| formula | symmetry | case | method | volume [Å³/atom] | observed |
|---|---|---|---|---|---|
| InGa4AlN6 | P3m1 | -1% uniaxial strain along [0001] | DFT (PBEsol) | 11.8 | - |
| ordered In0.75Ga0.25P | #160 | - | DFT (PBEsol) | 24.1 | - |
| Al2TaNbO8 | Cm | -3% biaxial strain in the (001) plane | DFT (PBE) | 12.0 | - |
| GaN (gallium nitride) | - | -1.2% axial strain in the [1-100] direction | PET-OMAD-S (machine-learned potential) | 11.3 | unstrained GaN (P63mc): volume = 11.52 Å³/atom (diffraction) |